First-principles data

Crystal, Symmetry, System, experimental value, Method, Remark, Result
antimonselite (Sb2Se3), -, -1% [001] uniaxial strain, "unstrained Sb2Se3 (orthorhombic, Pnma): smallest direct gap = 1.17 eV (298 K)", B3PW91, -, computed lowest direct band-gap energy E_dir 1.935 eV
LiGaSeS, No. 24, "+1.5% biaxial strain parallel to (001), zero out-of-plane strain", -, DFT (r2SCAN), -, minimum optical phonon frequency ω_min at the Γ point (imaginary modes negative) 91.37 cm-1; mean high-frequency relative permittivity 4.923; orientationally averaged refractive index in the long-wavelength limit 2.219
MgFeO2, I41/amd, -, -, r2SCAN+SOC, -, net magnetization 1.00 Bohr magnetons per atom
SrCoSi, No. 129, -, -, DFT-PBEsol, -, basal-plane ρλ 20.40 10⁻¹⁶ Ω m²; c-axis resistivity–mean free path product 16.54 10⁻¹⁶ Ω m²; isotropic Poisson ratio (VRH) 0.197; polycrystalline longitudinal sound velocity 4.332 km s⁻¹; polycrystalline transverse sound velocity 2.662 km s⁻¹; θD from elastic constants 312.7 K
Ni2CuZn5, No. 139, -, -, hybrid DFT (HSE06), -, electronic DOS in a window of about ±0.2 eV centered on the Fermi energy 0.279 states/eV per atom
MgCu2SnSSe3, No. 8, -, -, hybrid DFT (HSE06), -, computed electronic band gap 1.08 eV
SiO2, No. 9, +0.8% isotropic strain within the (010) plane, "unstrained SiO2 (P42/mnm): optical gap = 8.75 eV (single crystal, 290 K, optical absorption threshold)", hybrid DFT (HSE06), -, computed lowest direct band-gap energy E_dir 7.482 eV
MgLu3N, Pm-3m, -, -, TM, -, electronic DOS in a window of about ±0.2 eV centered on the Fermi energy 1.037 states/eV per atom
2H-CrS2, -, -, -, rVV10, -, ρ 3.824 g/cm^3; ⟨dNN⟩ 2.312 Å; lattice parameter a 3.082 Å; unit-cell edge length c 12.26 Å; average of the 3 shortest interatomic distances from the S site 2.312 Å
CsTcF6, No. 225, -, -, rVV10, -, electronic DOS in a window of about ±0.2 eV centered on the Fermi energy 2.082 states/eV per atom
Nb10ReNi, No. 139, -, -, TM, -, electronic DOS in a window of about ±0.4 eV centered on the Fermi energy 0.985 states/eV per atom
LuTi2Mn3, No. 123, -, -, DFT (r2SCAN), doubtful, net magnetization 1.14 Bohr magnetons per atom
Y3CuSi2Al3, No. 189, fixed Y3CuGa2Al3 cell, -, DFT (r2SCAN), -, intrinsic resistivity at 300 K 39.9 μΩ·cm
AuAl, P63/mmc, -, AuAl (phase not stated): formation enthalpy = -18.5 kcal/mol (298 K), RPA@r2SCAN, -, heat of formation -0.30 eV per atom
Sc2CuAl, No. 38, -, -, DFT (r2SCAN), -, lattice parameter a 4.256 Å; b 3.359 Å; unit-cell edge length c 10.62 Å; ρ 3.946 g/cm^3; ⟨dNN⟩ 2.719 Å
MgHfIrIn, F-43m, -, -, DFT (r2SCAN), -, computed electronic band gap 0.00 eV